First-principles data

## NiZrF6 (nickel zirconium fluoride) (space group R-3m, No. 166), lattice fixed to that of PdZrF6
DFT-PBEsol results
remark: without LO-TO splitting
top zone-centre optical mode: 572 cm⁻¹

## Sc2IrPd intermetallic (space group P4/mmm, No. 123)
DFT-PBEsol results
lowest optical-branch frequency at the BZ center (negative for an imaginary mode): 92.91 cm⁻¹

## BaIr intermetallic (space group R-3m, No. 166)
DFT-PBEsol results
E_form: -0.17 eV atom⁻¹

## Cd3HgSe3Te (space group P3m1, No. 156)
Stillinger-Weber (force field) results
volume: 29.1 A^3/atom

## AsGa3Sb2 (space group P3m1, No. 156)
BLYP results
volume: 30.2 A^3/atom

## LaP2O4I (space group P4/mmm)
MACE-MPA-0 (machine-learned potential) results
E_form: -1.48 eV atom⁻¹

## TiCuZn intermetallic (space group P6_3/mmc, No. 194)
TM results
volume: 13.7 A^3/atom

## LiZnNO4 (space group I-4)
DFT-r2SCAN results
lowest optical-branch frequency at the BZ center (negative for an imaginary mode): 141.3 cm⁻¹

## Bi2ZrO5 (bismuth zirconium oxide) (space group Cmc2_1, No. 36)
DFT (LDA) results
volume: 15.8 A^3/atom

## Mg3Y3RhSi2 (magnesium yttrium rhodium silicide) (space group P-62m, No. 189)
PET-OMat-S (machine-learned potential) results
incompressibility: 74 GPa

## beta-BeO, under uniaxial strain of +1.5% in the [100] direction
DFT-HSE06 results
theoretical energy gap: 9.09 eV
expt.: unstrained BeO (wurtzite, P63mc): band gap = 10.6 eV

## IrCuAl2 intermetallic (space group Cmme, No. 67)
DFT-PBEsol results
E_form: -0.66 eV atom⁻¹